[r2SCAN+rVV10] PSi in C2/m, No. 12 (remark: without LO-TO splitting): maximum zone-center phonon frequency (no LO-TO splitting) = 553 cm⁻¹ [observed: PSi (Cmc21): highest zone-centre phonon = 554 cm⁻¹ (polarised Raman)]
[WC] I4InRb3 in Cmmm, No. 65: calculated min. direct gap = 2.959 eV
[HSE06] AlAs3Ga4N2 in R3m, No. 160, in the Ga4AlN2P3 lattice: DOS near EF (about ±0.2 eV) = 0.063 states/eV per atom
[LDA] SnTa in I4/mmm, No. 139: volume per atom = 21.6 Å³ per atom
[r²SCAN] Y2O3 in R-3c: Hill-averaged shear modulus GH = 66.76 GPa, modulus of elasticity (Hill average) = 174.2 GPa, elastic stiffness c11 = 271.6 GPa, elastic stiffness c12 = 135.3 GPa, elastic stiffness c13 = 95.12 GPa, elastic stiffness c33 = 182.8 GPa [observed: Y2O3 (Ia-3): shear modulus = 66.3 GPa (single crystal, 295 K, Brillouin spectroscopy), Young's modulus = 174 GPa (ceramic)]
[r2SCAN+D3(BJ)] 1T-HfS2 in P-3m1, +2% uniaxial strain along [1-100]: calculated min. direct gap = 2.119 eV
[HSE06] CHf2N in P6_3/mmc, No. 194: calculated bandgap = 0.00 eV
[optB88-vdW] In4NP3 in R3m: DOS near EF (about ±0.2 eV) = 0.071 states/eV per atom
[SCAN] F6InNaSr in P312, No. 149 (remark: doubtful: it includes the strain energy of another functional's geometry): E_f = -3.30 eV atom⁻¹
[r²SCAN] IrMo in P4/mmm, No. 123: unit cell dimension a = 2.753 angstrom, c = 3.894 angstrom, density = 16.21 g/cm^3, mean nearest-neighbour (NN) spacing = 2.753 angstrom
[vdW-DF3-opt1] L12 Al3Ti, +1% uniaxial deformation along [110]: calculated bandgap = 0.00 eV [observed: unstrained Al3Ti (phase not stated): band gap = 0 eV (metallic, no gap)]
[r²SCAN] Cs3RbBr4 in Cmmm, +1% uniaxial strain along [001]: volume per atom = 47.2 Å³ per atom
[r²SCAN] Ag3FTe in R3, No. 146 (remark: without LO-TO splitting): maximum zone-center phonon frequency (no LO-TO splitting) = 271 cm⁻¹
[AM05] Sr4Au6GaSi in Fmm2 (remark: doubtful: it includes the strain energy of another functional's geometry): E_f = -0.63 eV atom⁻¹
[LDA] CLaSnTi2 in P4/mmm, No. 123: DOS near EF (about ±0.2 eV) = 1.095 states/eV per atom, spin polarization near the Fermi level = 1.40 %, largest local magnetic moment (spin contribution) = 0.382 μB
[r2SCAN+SOC] C3HfTaV in Imm2, No. 44: E_f = -0.76 eV atom⁻¹
[rVV10] CrSiTe3 in R-3, No. 148: magnetic moment per atom = 0.60 μB/atom [observed: saturation moment per atom = 0.572 μB (single crystal, 2 K, SQUID magnetometry)]
[HSE06] NScZr3 in Pm-3m, No. 221: E_f = -0.74 eV atom⁻¹
[r2SCAN+D3(BJ)] TeSe2 in C2 (remark: without LO-TO splitting): maximum zone-center phonon frequency (no LO-TO splitting) = 198 cm⁻¹
[PET-OMAD-S+D3(BJ) (machine-learned potential)] InPSeSn in P3m1, No. 156: B0 = 45 GPa
[MGGAC] CuCNS in P63mc, +5.4% shear strain between [0001] and [1-100]: calculated min. direct gap = 2.916 eV [observed: CuCNS (rhombohedral beta-CuCNS, R3m): smallest direct gap = 3.84 eV (film, UV-vis absorption)]
[r2SCAN+D3(BJ)-ATM] ordered Hg0.25Mg0.75Se0.75Te0.25 in P3m1, No. 156, under biaxial strain of -2.4% in the (11-20) plane: ΔE vs. the undeformed cell = 6.019 meV/atom, average in-plane stress (tensile positive) = -1.353 GPa
[LDA] B7NP6 in I-4m2: volume per atom = 10.5 Å³ per atom
[PBEsol] In2PbSn in I-4m2, No. 119, +1% uniaxial deformation along [010] (remark: doubtful): average vF = 9.769 10⁵ m/s